First-principles data

TiZrSSe3 (P3m1, No. 156), constrained to the TiMoSSe3 lattice | PBEsol | density of states within about 0.2 eV of the Fermi level 0.374 states/eV per atom
Ca4AuGa (P4/mmm), on the lattice of Sr4AuGa | LDA (VWN) | density of states within about 0.2 eV of the Fermi level 0.785 states/eV per atom
D019 Fe3Sn (P63/mmc), -2.4% biaxial strain in the (0001) plane | SCAN+rVV10 | density of states within about 0.2 eV of the Fermi level 0.557 states/eV per atom | spin polarisation near the Fermi level -28.14 % | largest spin moment on one atom 2.625 μB | energy relative to the unstrained cell 9.806 meV/atom | mean in-plane stress, positive in tension -5.983 GPa [lab value: unstrained Fe3Sn (P63/mmc): ordered moment 2.2 μB (for Fe, saturation magnetisation)]
L21 TiCo2Al | rVV10 | density of states within about 0.2 eV of the Fermi level 0.407 states/eV per atom | mean Fermi velocity 3.346 10⁵ m/s | spin polarisation near the Fermi level 89.95 % | largest spin moment on one atom 0.620 μB [lab value: ordered moment 0.35 μB (for Co)]
FeCo2Al4 (I4/mmm, No. 139) | PBEsol | density of states within about 0.2 eV of the Fermi level 0.444 states/eV per atom | spin polarisation near the Fermi level 6.32 % | shear modulus (Hill average) 103.3 GPa | Young's modulus (Hill average) 255.4 GPa | elastic constant C11 291.4 GPa | elastic constant C12 98.81 GPa
Ag2RhCu (P4mm, No. 99), constrained to the Ir2RhCu lattice | LDA | density of states within about 0.2 eV of the Fermi level 0.925 states/eV per atom | mean Fermi velocity 3.256 10⁵ m/s
Zr5RuAl4 (P4/mmm, No. 123) | PBEsol | density of states within about 0.2 eV of the Fermi level 0.733 states/eV per atom
Y2CuIn (Fm-3m, No. 225) | WC | density of states within about 0.2 eV of the Fermi level 0.863 states/eV per atom | mean Fermi velocity 2.197 10⁵ m/s
Sc3InO (Pm-3m) | WC | density of states within about 0.2 eV of the Fermi level 0.635 states/eV per atom
Hf4RhZn (P4/mmm, No. 123), (001)-plane biaxial strain: +3% | r²SCAN | density of states within about 0.2 eV of the Fermi level 0.578 states/eV per atom | energy relative to the unstrained cell 20.68 meV/atom | mean in-plane stress, positive in tension 5.663 GPa
Nb4GaSi (I422, No. 97) | PBEsol | density of states within about 0.2 eV of the Fermi level 0.669 states/eV per atom | shear modulus (Hill average) 110.5 GPa | Young's modulus (Hill average) 278.4 GPa | elastic constant C11 311.6 GPa | elastic constant C12 129.3 GPa | elastic constant C13 138.7 GPa
Hf2GaBi3 (P-4m2, No. 115), at 3 gigapascals | PBEsol | density of states within about 0.2 eV of the Fermi level 0.436 states/eV per atom